Calculated properties

Crystal; Symmetry; System; Method; Remark; Result; measured
Ba2CaS3; P-3m1; -; PET-OMat-S (machine-learned potential); -; "lattice thermal conductivity (κxx + κyy + κzz)/3 at 300 K 2.875 W m⁻¹ K⁻¹; κ_lat ⊥ c at 300 K 3.030 W m⁻¹ K⁻¹; lattice contribution to the c-axis thermal conductivity at 300 K 2.566 W m⁻¹ K⁻¹; lattice thermal conductivity (κxx + κyy + κzz)/3 at 300 K with one isotope per element 2.889 W m⁻¹ K⁻¹"; -
ordered In0.5Al0.5N; Pmn2_1; -; PET-OMAD-S (machine-learned potential); -; "lattice thermal conductivity (κxx + κyy + κzz)/3 at 300 K 58.50 W m⁻¹ K⁻¹; lattice thermal conductivity (κxx + κyy + κzz)/3 at 300 K with one isotope per element 58.85 W m⁻¹ K⁻¹"; -
ordered BaTe0.25S0.75; Pm-3m; -; r2SCAN; -; "lattice thermal conductivity (κxx + κyy + κzz)/3 at 300 K 2.978 W m⁻¹ K⁻¹; lattice thermal conductivity (κxx + κyy + κzz)/3 at 300 K with one isotope per element 2.989 W m⁻¹ K⁻¹"; -
chalcostibite CuSbS2; Pnma; -; PET-OMat-S (machine-learned potential); -; "lattice thermal conductivity (κxx + κyy + κzz)/3 at 300 K 2.495 W m⁻¹ K⁻¹; lattice thermal conductivity (κxx + κyy + κzz)/3 at 300 K with one isotope per element 2.501 W m⁻¹ K⁻¹"; thermal conductivity = 1.5 W/(m K) (300 K)
zinc-blende GaSb; F-43m; -; PET-OMat-S+D3(BJ) (machine-learned potential); -; "lattice thermal conductivity (κxx + κyy + κzz)/3 at 300 K 26.36 W m⁻¹ K⁻¹; lattice thermal conductivity (κxx + κyy + κzz)/3 at 300 K with one isotope per element 27.11 W m⁻¹ K⁻¹"; thermal conductivity = 0.33 W/(cm K) (cubic, 300 K)
Li2CuP; F-43m; -; r2SCAN; doubtful: two programs disagree under PBEsol; "lattice thermal conductivity (κxx + κyy + κzz)/3 at 300 K 2.345 W m⁻¹ K⁻¹; lattice thermal conductivity (κxx + κyy + κzz)/3 at 300 K with one isotope per element 2.366 W m⁻¹ K⁻¹"; -
Cs2NaAlCl6; Fm-3m; -; r2SCAN; -; "lattice thermal conductivity (κxx + κyy + κzz)/3 at 300 K 0.925 W m⁻¹ K⁻¹; lattice thermal conductivity (κxx + κyy + κzz)/3 at 300 K with one isotope per element 0.927 W m⁻¹ K⁻¹"; -
ordered In0.5Ga0.5P; Pmn2_1; -; PET-MAD-S 1.6 (machine-learned potential); -; "lattice thermal conductivity (κxx + κyy + κzz)/3 at 300 K 40.65 W m⁻¹ K⁻¹; lattice thermal conductivity (κxx + κyy + κzz)/3 at 300 K with one isotope per element 41.52 W m⁻¹ K⁻¹"; -
zinc-blende SiGe; F-43m; +2.4% biaxial strain in the (111) plane; PET-OMAD-S (machine-learned potential); -; "lattice thermal conductivity (κxx + κyy + κzz)/3 at 300 K 86.85 W m⁻¹ K⁻¹; κ_lat ⊥ c at 300 K 84.22 W m⁻¹ K⁻¹; lattice contribution to the c-axis thermal conductivity at 300 K 92.10 W m⁻¹ K⁻¹; lattice thermal conductivity (κxx + κyy + κzz)/3 at 300 K with one isotope per element 118.4 W m⁻¹ K⁻¹"; -
Mg4Se3S; P63mc; -; PET-OMat-S (machine-learned potential); -; "lattice thermal conductivity (κxx + κyy + κzz)/3 at 300 K 10.40 W m⁻¹ K⁻¹; κ_lat ⊥ c at 300 K 9.878 W m⁻¹ K⁻¹; lattice contribution to the c-axis thermal conductivity at 300 K 11.46 W m⁻¹ K⁻¹; lattice thermal conductivity (κxx + κyy + κzz)/3 at 300 K with one isotope per element 10.88 W m⁻¹ K⁻¹"; -
Cu2ZnSnSe2S2; P-42_1m; superlattice with a 2 + 2 repeat; PET-OMAD-S (machine-learned potential); -; "lattice thermal conductivity (κxx + κyy + κzz)/3 at 300 K 6.660 W m⁻¹ K⁻¹; κ_lat ⊥ c at 300 K 7.230 W m⁻¹ K⁻¹; lattice contribution to the c-axis thermal conductivity at 300 K 5.519 W m⁻¹ K⁻¹; lattice thermal conductivity (κxx + κyy + κzz)/3 at 300 K with one isotope per element 6.759 W m⁻¹ K⁻¹"; -
Sc2GaCu3O6; C2/m; -; PET-MAD-S 1.6 (machine-learned potential); -; "lattice thermal conductivity (κxx + κyy + κzz)/3 at 300 K 15.50 W m⁻¹ K⁻¹; lattice thermal conductivity (κxx + κyy + κzz)/3 at 300 K with one isotope per element 15.68 W m⁻¹ K⁻¹"; -
wurtzite ZnTe; P63mc; +2.25% shear strain between [1-100] and [11-20]; r2SCAN; -; "lattice thermal conductivity (κxx + κyy + κzz)/3 at 300 K 15.52 W m⁻¹ K⁻¹; κ_lat ⊥ c at 300 K 15.72 W m⁻¹ K⁻¹; lattice contribution to the c-axis thermal conductivity at 300 K 15.10 W m⁻¹ K⁻¹; lattice thermal conductivity (κxx + κyy + κzz)/3 at 300 K with one isotope per element 16.09 W m⁻¹ K⁻¹"; unstrained ZnTe (cubic, F-43m): thermal conductivity = 0.18 W/(cm K), or 18 W/(m K) (300 K)
LiAlI4; I-4; -; r2SCAN; -; "lattice thermal conductivity (κxx + κyy + κzz)/3 at 300 K 0.284 W m⁻¹ K⁻¹; κ_lat ⊥ c at 300 K 0.253 W m⁻¹ K⁻¹; lattice contribution to the c-axis thermal conductivity at 300 K 0.345 W m⁻¹ K⁻¹; lattice thermal conductivity (κxx + κyy + κzz)/3 at 300 K with one isotope per element 0.284 W m⁻¹ K⁻¹"; -
Mg2SSe; R-3m; at 5 GPa; PET-OMAD-S (machine-learned potential); -; "lattice thermal conductivity (κxx + κyy + κzz)/3 at 300 K 8.822 W m⁻¹ K⁻¹; κ_lat ⊥ c at 300 K 8.352 W m⁻¹ K⁻¹; lattice contribution to the c-axis thermal conductivity at 300 K 9.762 W m⁻¹ K⁻¹; lattice thermal conductivity (κxx + κyy + κzz)/3 at 300 K with one isotope per element 9.200 W m⁻¹ K⁻¹"; -
GaAl2N3; I-4m2; -3% biaxial strain in the (001) plane; PET-OMat-S+D3(BJ) (machine-learned potential); -; "lattice thermal conductivity (κxx + κyy + κzz)/3 at 300 K 140.1 W m⁻¹ K⁻¹; κ_lat ⊥ c at 300 K 163.4 W m⁻¹ K⁻¹; lattice thermal conductivity (κxx + κyy + κzz)/3 at 300 K with one isotope per element 148.2 W m⁻¹ K⁻¹"; -
ordered Sr0.5Ca0.5Te; R3m; -; PET-MAD-S 1.6+D3(BJ) (machine-learned potential); -; "lattice thermal conductivity (κxx + κyy + κzz)/3 at 300 K 4.303 W m⁻¹ K⁻¹; κ_lat ⊥ c at 300 K 4.056 W m⁻¹ K⁻¹; lattice contribution to the c-axis thermal conductivity at 300 K 4.798 W m⁻¹ K⁻¹; lattice thermal conductivity (κxx + κyy + κzz)/3 at 300 K with one isotope per element 4.403 W m⁻¹ K⁻¹"; -
orthorhombic SiSe2; -; -; r2SCAN+D3(BJ); -; "lattice thermal conductivity (κxx + κyy + κzz)/3 at 300 K 5.869 W m⁻¹ K⁻¹; lattice thermal conductivity (κxx + κyy + κzz)/3 at 300 K with one isotope per element 6.129 W m⁻¹ K⁻¹"; -
chalcopyrite-ordered In0.5Ga0.5As; -; -; PET-OMat-S (machine-learned potential); -; "lattice thermal conductivity (κxx + κyy + κzz)/3 at 300 K 13.72 W m⁻¹ K⁻¹; κ_lat ⊥ c at 300 K 14.28 W m⁻¹ K⁻¹; lattice contribution to the c-axis thermal conductivity at 300 K 12.61 W m⁻¹ K⁻¹; lattice thermal conductivity (κxx + κyy + κzz)/3 at 300 K with one isotope per element 13.78 W m⁻¹ K⁻¹"; In0.5Ga0.5As (alloy, F-43m): thermal conductivity = 0.05 W/(cm K) (polycrystal, lattice part, minimum of the alloy series)
Mg5ZnO6; P-6m2; external pressure of 8 GPa; r2SCAN; -; "lattice thermal conductivity (κxx + κyy + κzz)/3 at 300 K 39.67 W m⁻¹ K⁻¹; κ_lat ⊥ c at 300 K 38.11 W m⁻¹ K⁻¹; lattice contribution to the c-axis thermal conductivity at 300 K 42.80 W m⁻¹ K⁻¹; lattice thermal conductivity (κxx + κyy + κzz)/3 at 300 K with one isotope per element 41.88 W m⁻¹ K⁻¹"; -
ordered Mg0.25Zn0.75O; Pmmm; -; r2SCAN; -; "lattice thermal conductivity (κxx + κyy + κzz)/3 at 300 K 11.32 W m⁻¹ K⁻¹; lattice thermal conductivity (κxx + κyy + κzz)/3 at 300 K with one isotope per element 11.46 W m⁻¹ K⁻¹"; -
SiSnO4; P21/c; -; PET-OMat-S (machine-learned potential); -; "lattice thermal conductivity (κxx + κyy + κzz)/3 at 300 K 7.775 W m⁻¹ K⁻¹; lattice thermal conductivity (κxx + κyy + κzz)/3 at 300 K with one isotope per element 7.900 W m⁻¹ K⁻¹"; -
MgZnSe2; P-4m2; +1.5% shear strain between [100] and [001]; r2SCAN; -; "lattice thermal conductivity (κxx + κyy + κzz)/3 at 300 K 14.56 W m⁻¹ K⁻¹; κ_lat ⊥ c at 300 K 15.29 W m⁻¹ K⁻¹; lattice contribution to the c-axis thermal conductivity at 300 K 13.10 W m⁻¹ K⁻¹; lattice thermal conductivity (κxx + κyy + κzz)/3 at 300 K with one isotope per element 15.53 W m⁻¹ K⁻¹"; -
MgCN2; R-3m; uniaxially strained by +1% along [0001]; r2SCAN; doubtful; "lattice thermal conductivity (κxx + κyy + κzz)/3 at 300 K 27.10 W m⁻¹ K⁻¹; lattice contribution to the c-axis thermal conductivity at 300 K 31.19 W m⁻¹ K⁻¹"; -